vdW-DF2 predicts that trigonal Sr2RaSe3 [P-3m1, no. 164] has a volume of 36.0 Å³ per atom. r²SCAN predicts that tetragonal RuMo2Nb3 [P4/mmm, no. 123] has a volume of 16.4 Å³ per atom. GGA-PBEsol predicts that cubic PtMn3 [Pm-3m, no. 221] has a volume of 11.6 Å³ per atom. r²SCAN predicts that orthorhombic AgLiSe [Cmme, no. 67] has a volume of 21.6 Å³ per atom. mBEEF predicts that cubic CuPtY2 [Fm-3m, no. 225] has a volume of 20.9 Å³ per atom. r2SCAN+D3(BJ)+SOC predicts that tetragonal AlScCu2Se4 [I-42m, no. 121] has a volume of 22.5 Å³ per atom. r²SCAN gives monoclinic WMgSe4 [P2/c, no. 13] a volume of 23.7 Å³ per atom. AM05 gives CsRbK4Te2H2 [I4/mmm] (-4.5% uniaxial strain along [110]) a volume of 32.3 Å³ per atom. GGA-PBEsol predicts that tetragonal Sn2ZnCdAs4 [I-4, no. 82] has a volume of 26.4 Å³ per atom. vdW-DF3-opt2 gives GaAl6As7 [R3m] a volume of 23.0 Å³ per atom. r2SCAN+D3(BJ)+SOC gives orthorhombic AgCNS [Pnnm, no. 58] ((001) in-plane biaxial strain of +1.5%) a volume of 19.4 Å³ per atom. Experimentally, unstrained AgCNS (Pnnm) has a volume of 20.16 Å³/atom (diffraction). HSE gives rhombohedral BiNaSeTe [R3m, no. 160] a volume of 29.8 Å³ per atom.